Simulation summary

[MACE-MPA-0+D3(BJ) (machine-learned potential)] titanium(IV) oxide (Pnma, No. 62) (remark: doubtful): mean atomic volume = 17.1 Å3/atom; vs observed: TiO2 (P42/mnm): volume = 10.39 Å³/atom (diffraction)
[GGA-PBEsol] Al₂As₆Ga₃In (Cm, No. 8): mean atomic volume = 23.6 Å3/atom
[LDA] BiSbSnTe₄ (R3m, No. 160): mean atomic volume = 31.8 Å3/atom
[LDA] Al₄Ga₂In₂Se₅Te₃ (Pm, No. 6): mean atomic volume = 27.3 Å3/atom
[MACE-MPA-0 (machine-learned potential)] Al₂B₄MnV₃ (Cm, No. 8): mean atomic volume = 10.0 Å3/atom
[PET-OMat-S (machine-learned potential)] C₃MoNbW (Amm2, No. 38): mean atomic volume = 10.9 Å3/atom
[revPBE+D3(BJ)] GeO₄Sn (F222, No. 22): mean atomic volume = 12.5 Å3/atom
[GGA-PBEsol] MgLuYAl (F-43m): mean atomic volume = 23.3 Å3/atom
[GGA-PBEsol] Re₂W₅ (C2/m, No. 12): mean atomic volume = 15.4 Å3/atom
[BLYP] Zn3Se2S (Imm2): mean atomic volume = 24.0 Å3/atom
[PET-OMat-S (machine-learned potential)] rhombohedral cesium trichlorogermanate (R3m, No. 160): mean atomic volume = 34.1 Å3/atom
[GGA-PBEsol] AlLa₂O₆Sc (R3̄, No. 148): mean atomic volume = 11.8 Å3/atom